First-principles data

Q: What does r2SCAN-L give for Zr$_{6}$N (P$\bar{3}$1m, no. 162)?
A: The electronic density of states near the Fermi level (within about 0.2 eV) is 0.854 states/eV per atom.

Task: estimate the HSE result for CaPtAgGe$_{2}$ (I$\bar{4}$m2, no. 119).
Answer: electronic density of states near the Fermi level (within about 0.2 eV) 0.359 states/eV per atom, Voigt–Reuss–Hill shear modulus 30.33 GPa, Young's modulus E in the Hill approximation 82.04 GPa, elastic constant C$_{11}$ 139.6 GPa, elastic constant C$_{12}$ 47.23 GPa and elastic constant C$_{13}$ 81.17 GPa

Q: What does GGA-PBEsol give for CaIr$_{2}$O$_{6}$ (P$\bar{3}$1m, no. 162)?
A: The electronic density of states near the Fermi level (within about 0.2 eV) is 0.737 states/eV per atom, the spin polarisation near the Fermi level is 58.22 %, the Voigt–Reuss–Hill shear modulus is 41.38 GPa, the Young's modulus E in the Hill approximation is 109.5 GPa, the elastic constant C$_{11}$ is 221.9 GPa and the elastic constant C$_{12}$ is 134.2 GPa.

Task: estimate the r2SCAN+SOC result for WMnNiAl (F$\bar{4}$3m, no. 216).
Answer: electronic density of states near the Fermi level (within about 0.2 eV) 1.055 states/eV per atom and Fermi-surface average of v$_{F}$ 2.617 10⁵ m/s

Task: estimate the GAM result for ZrWSi (Ima2, no. 46).
Answer: electronic density of states near the Fermi level (within about 0.2 eV) 0.532 states/eV per atom, isotropically averaged Drude plasma energy 2.761 eV and ρ × λ (directional average) 24.71 10⁻¹⁶ Ω m²

Task: estimate the LDA (VWN) result for YCu$_{5}$Te (P4/mmm, no. 123) (lattice parameters set to YPd$_{5}$Te values).
Answer: electronic density of states near the Fermi level (within about 0.2 eV) 0.461 states/eV per atom

Q: What does r2SCAN+SOC give for Cu3Au-type Mn$_{3}$Ge?
A: The electronic density of states near the Fermi level (within about 0.2 eV) is 0.615 states/eV per atom, the largest atomic spin magnetic moment is 3.192 μB and the maximum on-site orbital magnetic moment (absolute value) is 0.003 μB.
In experiments on it, the ordered moment is 0.87 μB (powder, for Mn, saturation magnetisation per Mn).

Task: estimate the LDA (VWN) result for W$_{4}$Ag (I4/mmm, no. 139).
Answer: electronic density of states near the Fermi level (within about 0.2 eV) 0.898 states/eV per atom

Task: estimate the HSE result for MgSc$_{3}$O (Pmmm, no. 47).
Answer: electronic density of states near the Fermi level (within about 0.2 eV) 0.477 states/eV per atom, Voigt–Reuss–Hill shear modulus 49.91 GPa, Young's modulus E in the Hill approximation 123.4 GPa, VRH Poisson's ratio 0.236, longitudinal sound velocity v$_{l}$ (polycrystalline) 6.794 km/s and polycrystalline transverse sound velocity 3.991 km/s

Q: What does HSE give for C15 LaCo$_{2}$?
A: The electronic density of states near the Fermi level (within about 0.2 eV) is 0.829 states/eV per atom, the spin polarisation near the Fermi level is -62.78 % and the largest atomic spin magnetic moment is 1.568 μB.

Task: estimate the rVV10 result for Sc$_{3}$MgGa$_{2}$ (P4/mmm, no. 123).
Answer: electronic density of states near the Fermi level (within about 0.2 eV) 0.678 states/eV per atom

Q: What does SCAN give for Mg$_{2}$GaGe (Amm2, no. 38)?
A: The electronic density of states near the Fermi level (within about 0.2 eV) is 0.183 states/eV per atom and the Fermi-surface average of v$_{F}$ is 9.064 10⁵ m/s.